Calculated properties

RuCuAl4 in P4/nmm, (100) surface, 8.3 Å film
functional: r2SCAN+SOC
electronic density of states near the Fermi level (within about 0.2 eV): 0.366 states/eV per atom

orthorhombic AgCo2Ir(110) surface in Pmmm, slab thickness = 4.3 Å
functional: DFT (PBEsol)
⟨dNN⟩: 2.488 Å
slab thickness d between the centres of the outermost atoms: 2.466 Å
minimum distance between any two atoms: 2.402 Å

rhombohedral ordered PbS0.8Te0.2 in R-3m
functional: PET-OMat-S (machine-learned potential)
G_VRH: 25.10 GPa
E_VRH: 63.92 GPa
C11: 79.19 GPa
C12: 27.00 GPa
C13: 36.35 GPa
C33: 65.40 GPa

hexagonal ordered Mg0.5Zn0.5Se in P63mc, Na dopant on a Mg site, ε_biaxial = +1.2%, strain plane (0001) in the ordered-cell basis, doping level 1/8
functional: DFT (PBE)
lattice constant a: 4.197 Å
cell parameter along the c axis: 13.60 Å
average of the 4 shortest interatomic distances from the doping site: 2.761 Å
ΔV_atom/V_atom: 1.152 %

monoclinic AgMo in P21/m, Nb dopant on a Mo site, 1 out of 16
functional: DFT (PBEsol)
lattice constant a: 2.695 Å
length of lattice vector b: 4.104 Å
cell parameter along the c axis: 5.821 Å
average of the 12 shortest interatomic distances from the doping site: 2.855 Å
ΔV_atom/V_atom: 0.317 %

orthorhombic ordered PbS0.2Se0.8 in Immm
functional: rSCAN
calculated band gap: 0.7 eV

zinc-blende GaN in F-43m, (110) surface, 6.3 Å film
functional: PBE0@PBE
conduction band minimum below the vacuum level: 3.4 eV
experiment: GaN (P63mc): electron affinity 4.1 eV (n-type)

rhombohedral zinc gallium sulfide in R-3m, two-dimensional crystal, layer number N = 1
functional: PBE+D3(BJ)
VBM depth below vacuum: 5.3 eV

CoNi3Si4 in Pm, under +2% of biaxial strain in the (100) plane (on the ordered crystal's own axes)
functional: DFT (PBEsol)
electronic density of states near the Fermi level (within about 0.4 eV): 0.302 states/eV per atom

rhombohedral ordered CdS0.8Se0.2(11-20) surface in R3m, slab thickness = 4.2 Å
functional: HSE06@PBE
conduction band minimum below the vacuum level: 3.7 eV

monoclinic Al8TiTa in P2/m, Ga dopant on an Al site (site 1 of 4), 1 out of 32
functional: r2SCAN+SOC
electronic density of states near the Fermi level (within about 0.4 eV): 0.473 states/eV per atom

2H-aluminium nitride(10-10) surface, slab thickness = 16.1 Å
functional: DFT (LDA)
conduction band minimum below the vacuum level: 3.1 eV
experiment: AlN (P63mc): electron affinity 1.9 eV

monoclinic ordered W0.25Mo0.75Te0.5S1.5 in Pm
functional: DFT (LDA)
calculated band gap: 0.7 eV

PtNiGeSi in P21/m
functional: DFT (LDA)
calculated band gap: 0.0 eV

orthorhombic Al4NiCoRu2 in Cmmm, Ir dopant on a Ru site, doped with 25% iridium
functional: revTPSS
electronic density of states near the Fermi level (within about 0.4 eV): 0.414 states/eV per atom

monoclinic Si2GeN4(010) surface in P21/m, slab thickness = 5.9 Å
functional: PBE0@PBE
conduction band minimum below the vacuum level: 3.7 eV

cubic strontium tin oxide
functional: DFT (PBE)
mean atomic volume: 14 Å^3/atom
experiment: SrSnO3 (Pnma): volume 13.13 Å³/atom (diffraction)

face-centered cubic gold(111) surface, slab thickness = 14.1 Å
functional: DFT (PBEsol)
surface energy: 1.0 J m⁻²
experiment: Au (fcc, Fm-3m): mean surface energy 1.4 J/m²

RuGe in Pm-3m, (110) surface, 8.6 Å film
functional: DFT (PBEsol)
calculated band gap: 0.0 eV
experiment: bulk RuGe (B20 cubic, P213): band gap 0.15 eV (ceramic, electrical resistivity)

Zr2TeSSe2, sheet
functional: r2SCAN+rVV10
remark: doubtful: the step to a band edge, which was taken from another method's bands, may not hold here
VBM depth below vacuum: 5.2 eV

tetragonal Cu3Co3Fe2 in P4mm
functional: DFT (r2SCAN)
electronic density of states near the Fermi level (within about 0.4 eV): 0.663 states/eV per atom
spin polarization ratio near the Fermi energy: -60.44 %
maximum spin magnetic moment on a single atom: 2.955 μ_B

orthorhombic Si2CGe in Pmn21
functional: DFT (PBEsol)
electronic density of states near the Fermi level (within about 0.4 eV): 0.135 states/eV per atom

orthorhombic Al2InP3(100) surface in Imm2, slab thickness = 7.9 Å
functional: DFT (PBEsol)
surface energy: 0.9 J m⁻²

monoclinic Al5GaP6 in Pm, neutral vacant P site (site 6 of 6), 24-atom cell, chemical potentials of the pure elements
functional: DFT (r2SCAN)
remark: doubtful: it includes the strain energy of another functional's geometry
formation energy E_f: 4.5 eV